First-principles data

EuZnGeS₄ [#70] | HSE06+D3 | lattice constant a 12.040 Å | unit cell dimension b 20.349 Å | c-axis lattice parameter 20.165 Å [experiment: a = 12.234, b = 20.398, c = 20.682 Å (296 K, diffraction, on the paper's own axes)]